Calculated properties

## β-GaN
PBEsol results
remark: without LO-TO splitting
highest phonon wavenumber at q = 0 (without LO–TO splitting): 534 cm⁻¹
measured: highest zone-centre phonon 552 cm⁻¹

## hexagonal Ti3Ir2PtAl3 (P-62m, hexagonal)
PBEsol results
electronic DOS in a window of about ±0.2 eV centered on the Fermi energy: 0.429 states/eV per atom
arithmetic mean of the Voigt and Reuss shear moduli: 84.11 GPa
Young's modulus E in the Hill approximation: 219.3 GPa
elastic constant C11: 317.5 GPa
elastic constant C12: 149.7 GPa
elastic constant C13: 133.7 GPa